Simulation summary

- rhombohedral Zr5C3As2 in R-3m, rhombohedral: r²SCAN formation energy -1.1 eV/atom
- HfPd5 in C2/m: r²SCAN+rVV10 volume per atom 15 Å³/atom
- orthorhombic Sr2BN2F in Pnma, orthorhombic: r²SCAN total magnetic moment per atom 0.0 μB per atom
- orthorhombic Nd2MnN3 in Immm, orthorhombic, neutral V_N center: r²SCAN (remark: 4f moments left out) change in net magnetic moment per vacancy 0.86 Bohr magnetons
- tetragonal MgCu3Au4 in I4/mmm, tetragonal: r²SCAN formation energy -0.2 eV/atom
- TiMoC2 in R-3m, (10-14) surface: RPA, on RPBE's structures RPA adsorption energy of CO -0.08 eV
- tetragonal Fe3Co in P4/mmm, tetragonal, (221) facet: r²SCAN work function Φ 4.2 eV
- tetragonal ScAsS in P4/nmm, tetragonal: HSE06 calculated energy gap 0.0 eV
- pyrophanite (MnTiO3) in R-3, rhombohedral, (0001) facet: the study of adsorption in HSE06 (starting from r²SCAN's structures) HSE06 adsorption energy of H 0.88 eV
- orthorhombic CoB in Pnma, orthorhombic, (210) facet: r²SCAN (remark: on (210), N next to B and Co, H to Co) activation barrier Ea for dissociative adsorption of NH3(g) calculated with the r2SCAN functional 0.17 eV, energy barrier for NH3 dissociation from the molecularly adsorbed state (r²SCAN) 1.29 eV, TS energy for NH3 bond scission calculated with the r2SCAN meta-GGA 0.17 eV
- Sc6Zr2N in C2/c, (24-1) surface: r²SCAN γ_surf 1.4 J m⁻²
- orthorhombic Zr3GaC in Cmcm, orthorhombic, Ni_i center: r²SCAN E_bind (single Ni interstitial) -1.49 eV, relaxation volume Ω_rel of an interstitial nickel atom 13.8 Å³, change in total magnetic moment of the cell on adding one Ni atom 0.00 Bohr magnetons
- triclinic Sr3Ga4O9 in P-1, triclinic, (100) facet: HSE06, as a correction to r²SCAN+rVV10 ionisation energy calculated with HSE06 6.30 eV, HSE06 electron affinity of the most stable surface 1.56 eV
- hexagonal La5Si3 in P63/mcm, hexagonal, (10-12) facet: r²SCAN+rVV10 γ_surf 1.0 J m⁻²
- hexagonal NdRh6Sb4 in P-6m2, hexagonal: r²SCAN mass per unit volume 10.29 g/cc, energy relative to the most stable decomposition products -8 meV/atom, DOS(EF) 0.52 per eV per atom
- rhombohedral Fe5AlSi4 in R-3m, rhombohedral: r²SCAN total magnetic moment per atom 0.0 μB per atom
- monoclinic BiIn2AsS6 in P21, monoclinic: DD-RSH-CAM with spin-orbit coupling calculated Eg^dir − Eg (DD-RSH-CAM) 0.64 eV
- orthorhombic Pb31WSe32 in Fmm2, orthorhombic: r²SCAN+rVV10 total magnetic moment per atom 0.0 μB per atom
- monoclinic Sr2F5 in C2/m, monoclinic: HSEsol total magnetic moment per atom 0.0 μB per atom
- hexagonal ZnTe in P63mc, hexagonal: an optimally tuned hybrid with spin-orbit coupling calculated energy gap 2.3 eV; vs measured: ZnTe (P63mc): band gap = 2.3 eV (nanostructure, micro-photoluminescence of single nanowires at room temperature)
- tetragonal Sc2NiIr5B2 in P4/mbm, tetragonal, (310) facet, non-spin-polarized: r²SCAN γ_surf 2.5 J m⁻²
- Pt2PdSi in Cmcm, (112) surface: r²SCAN γ_surf 1.5 J m⁻²
- triclinic ReSeS in P-1, triclinic, As_Se center: r²SCAN+rVV10, against HSE06's band edges energy separation between the deepest defect level and the nearest band edge 0.59 eV, acceptor charge transition level referenced to the VBM 0.59 eV, classical barrier for nonradiative carrier capture 3.42 eV, acceptor-related photoluminescence band maximum ħω_max 1.11 eV
- orthorhombic V4GaC2 in Cmcm, orthorhombic, (130) facet: r²SCAN (remark: on (130), O next to V, H to Ga and V) energy barrier for H2O dissociation from the molecularly adsorbed state (r²SCAN) 0.43 eV, r²SCAN co-adsorption energy of adjacent H2O fragments -2.18 eV, TS energy for H2O bond scission calculated with the r2SCAN meta-GGA -0.418 eV
- rhombohedral Sr3(BO3)2 in R-3c, rhombohedral: HSE06 calculated energy gap 6.3 eV
- rhombohedral GaS in R-3m, rhombohedral: HSE06+D3 volume per atom 21 Å³/atom; vs measured: GaS (P63/mmc): volume = 21.57 Å³/atom (diffraction)
- tetragonal ordered MgTe0.5S0.5 in I-42d, tetragonal: r²SCAN r2SCAN electronic dielectric constant 4.52
- La2IrCu3 in R-3m, (02-21) surface: r²SCAN γ_surf 0.9 J m⁻²
- Bi3TaO7 in C2221: r²SCAN+rVV10 total magnetic moment per atom 0.0 μB per atom
- Mn3Co3Ga2 in R3m, (11-20) surface: r²SCAN (remark: on (11−20)) activation barrier Ea for dissociative adsorption of H2O(g) calculated with the r2SCAN functional 0.00 eV
- trigonal La3Sb2S in P-3m1, trigonal: r²SCAN+rVV10 G 37 GPa, Young's modulus 92 GPa
- Ca2Ge in Fm-3m: HSE06 with spin-orbit coupling minimum direct gap minus fundamental gap from HSE06 with spin-orbit coupling 0.05 eV, HSE06 band gap reduction due to spin-orbit coupling 0.04 eV